Computed values

1. HfSe2 (space group P21/c): r²SCAN mean atomic volume 23.3 A^3/atom
2. FeB-type TiSi (space group Pnma), +1% biaxial strain in the (100) plane: MACE-MPA-0 (machine-learned potential) mean atomic volume 14.9 A^3/atom
3. wurtzite indium antimonide (space group #186): WC mean atomic volume 35.2 A^3/atom; vs experiment: InSb (F-43m): volume 33.98 Å³/atom (diffraction)
4. CaSnO3 (space group R-3), at 3 GPa: PET-OMat-S+D3(BJ) (machine-learned potential) mean atomic volume 13.2 A^3/atom; vs experiment: CaSnO3 (R-3) at ambient pressure: volume 13.29 Å³/atom (diffraction)
5. In3N4Y (space group #12): GGA-PBEsol mean atomic volume 13.0 A^3/atom
6. ordered LuSc0.5In0.5N2 (space group #119): PET-MAD-S 1.6+D3(BJ) (machine-learned potential) mean atomic volume 12.4 A^3/atom
7. Ti3V2N5 (space group R-3m), at 15 GPa: PET-MAD-S 1.6 (machine-learned potential) mean atomic volume 8.7 A^3/atom
8. Mo3N6TaW2 (space group #156), biaxially strained by +1.5% in the (11-20) plane: GGA-PBE mean atomic volume 12.2 A^3/atom
9. Ga4As3P (space group P-43m): GGA-PBEsol mean atomic volume 22.3 A^3/atom
10. copper: WC mean atomic volume 11.3 A^3/atom; vs experiment: volume 11.79 Å³/atom (293 K, diffraction)
11. HfIr3 (space group #221): PET-OMat-S (machine-learned potential) mean atomic volume 15.6 A^3/atom; vs experiment: volume 15.13 Å³/atom (diffraction)
12. BaSnN3 (space group Pm-3m), at 1.5 GPa: PET-MAD-S 1.6 (machine-learned potential) mean atomic volume 15.1 A^3/atom
13. nickel(II) telluride (space group #166): PBE+D3(BJ) mean atomic volume 19.2 A^3/atom; vs experiment: NiTe (P63/mmc): volume 18.45 Å³/atom (diffraction)
14. indium monotelluride-II: r²SCAN mean atomic volume 30.1 A^3/atom; vs experiment: volume 29.22 Å³/atom (diffraction)
15. AsGa2InP2 (space group #44), under uniaxial strain of -0.8% in the [100] direction: GFN1-xTB (tight binding) mean atomic volume 23.6 A^3/atom
16. InAlPAs (space group P3m1): MACE-MPA-0 (machine-learned potential) mean atomic volume 24.8 A^3/atom
17. AlSe4Ta (space group #187), at 0.5 GPa: PBE+D3(BJ) mean atomic volume 20.6 A^3/atom
18. C2GeTi3 (space group #194), biaxially strained by -0.8% in the (0001) plane: PET-OMAD-S (machine-learned potential) mean atomic volume 11.9 A^3/atom
19. CdO6Zn5 (space group #156): GGA-PBEsol mean atomic volume 12.4 A^3/atom
20. dinickel germanide (space group #194), at 4.5 GPa: r²SCAN mean atomic volume 11.3 A^3/atom
21. HfN3W2 (space group #139): MACE-MPA-0 (machine-learned potential) mean atomic volume 11.1 A^3/atom
22. BiO6Pb2Sc (space group #123): MACE-MPA-0 (machine-learned potential) mean atomic volume 14.9 A^3/atom
23. Ca2As (space group Fm-3m): PBE+D3(BJ) mean atomic volume 27.5 A^3/atom
24. Sn2Si3C5 (space group Cm), -1.2% uniaxial strain along [010]: GGA-PBE mean atomic volume 12.5 A^3/atom